We ran r²SCAN on ordered MgS0.5Te0.5 (space group I-42d, No. 122) and found that its cell volume per atom is 27.6 Å3/atom. We ran EAM (force field) on Zr4Ti4CuAg3 (space group I4mm, No. 107) (remark: doubtful: it relaxed to a cell whose proportions differ from the given one's by over 8%) and found that its cell volume per atom is 18.8 Å3/atom. We ran PET-OMAD-S (machine-learned potential) on Ag2SnSe3 (space group Cmc21, No. 36) ((001) in-plane biaxial strain of -1.5%) and found that its cell volume per atom is 26.5 Å3/atom. We ran HSE on Cs3KRb2O6 (space group Imm2, No. 44) and found that its cell volume per atom is 24.4 Å3/atom. When ZrTiPd2Si4 (space group Pm, No. 6) is calculated with r²SCAN, the cell volume per atom is 15.7 Å3/atom. We ran LDA on YSe (space group P63mc, No. 186) and found that its cell volume per atom is 29.6 Å3/atom. Experimentally, YSe (Fm-3m) has a volume of 23.76 Å³/atom (diffraction). When Ru3OsTe4Se4 (space group C2/m, No. 12) (uniaxially strained by -0.75% along [100]) is calculated with GGA-PBEsol, the cell volume per atom is 20.5 Å3/atom. We ran GGA-PBEsol on Ba3ZnTaNbO9 (space group P3m1, No. 156) and found that its cell volume per atom is 13.5 Å3/atom. When C11b MoGe2 (uniaxially strained by +0.8% along [110]) is calculated with GGA-PBEsol, the cell volume per atom is 14.9 Å3/atom. Experiment gives unstrained MoGe2 (Pnma) a volume of 15.65 Å³/atom (diffraction). When tetragonal YSF is calculated with MS-B86bl, the cell volume per atom is 16.6 Å3/atom. Experimentally, YSF (P63/mmc) has a volume of 19.88 Å³/atom (diffraction). We ran r²SCAN on HfMn2P2 (space group I4/mmm, No. 139) and found that its cell volume per atom is 12.9 Å3/atom. We ran SevenNet-0 (machine-learned potential) on Ag2InGaS4 (space group P-3m1, No. 164) and found that its cell volume per atom is 22.7 Å3/atom. When ordered HgSe0.8Te0.2 (space group R3m, No. 160) is calculated with GGA-PBEsol, the cell volume per atom is 30.1 Å3/atom. When NaCa2BiO5 (space group Immm, No. 71) is calculated with r²SCAN, the cell volume per atom is 15.1 Å3/atom. We ran r2SCAN+D3(BJ) on C24H12B2N4S4 (space group P-1, No. 2) (at 1.5 GPa) and found that its cell volume per atom is 11.0 Å3/atom. As measured, C24H12B2N4S4 (P-1) at ambient pressure has a volume of 12.65 Å³/atom (173 K, diffraction). When PtF4 (space group I41md, No. 109) (uniaxially strained by +1.5% along [110]) is calculated with GGA-PBEsol, the cell volume per atom is 12.8 Å3/atom. In the lab, unstrained PtF4 (Fdd2) shows a volume of 12.71 Å³/atom (293 K, diffraction). We ran r²SCAN on TiTaRe2Mo2 (space group Imm2) (at 20 GPa) and found that its cell volume per atom is 15.5 Å3/atom. When BaPtTeS6 (space group P-31m, No. 162) is calculated with GGA-PBEsol, the cell volume per atom is 25.9 Å3/atom. We ran r²SCAN on BaSrSnO4 (space group Cmcm, No. 63) and found that its cell volume per atom is 15.7 Å3/atom. When ordered Sn0.25Si0.75O2 (space group C2, No. 5) is calculated with MACE-MPA-0+D3(BJ) (machine-learned potential), the cell volume per atom is 15.1 Å3/atom. We ran r2SCAN+SOC on HfZr3Sn2As2 (space group P3m1) and found that its cell volume per atom is 22.2 Å3/atom. We ran PET-OMat-S (machine-learned potential) on IrCu2Ni (space group I4/mmm, No. 139) ((100) in-plane biaxial strain of -2.4%) and found that its cell volume per atom is 12.2 Å3/atom. When AuCu2GeTe4 (space group Fmm2, No. 42) is calculated with r²SCAN, the cell volume per atom is 27.4 Å3/atom. We ran GGA-PBEsol on Cu6MgGe (space group Cmmm, No. 65) (P4/mmm configuration) and found that its cell volume per atom is 12.5 Å3/atom. When V5Ru3 (space group P4/mmm, No. 123) is calculated with rVV10, the cell volume per atom is 13.7 Å3/atom. When Nb3Ru4Ag (space group I4/mmm, No. 139) is calculated with PET-OMat-S (machine-learned potential), the cell volume per atom is 16.0 Å3/atom. When Ti2AlN (space group P63/mmc) is calculated with HSEsol, the cell volume per atom is 12.7 Å3/atom. We ran r²SCAN on Sc4Zr2Al2SiC (space group I4/mmm) (-2.4% uniaxial strain along [100]) and found that its cell volume per atom is 20.8 Å3/atom. When SrAu2 (space group P6/mmm, No. 191) is calculated with r²SCAN, the cell volume per atom is 25.5 Å3/atom. Experimentally, SrAu2 (Imma) has a volume of 24.15 Å³/atom (diffraction). We ran HSEsol on Sc2Au4Cd3 (space group P-3m1, No. 164) and found that its cell volume per atom is 18.7 Å3/atom. We ran GGA-PBEsol on TaW5Mo4 (space group P4/mmm, No. 123) and found that its cell volume per atom is 15.7 Å3/atom. We ran r2SCAN+D3(BJ) on ordered GaSe0.75S0.25 (space group P63mc, No. 186) and found that its cell volume per atom is 23.8 Å3/atom.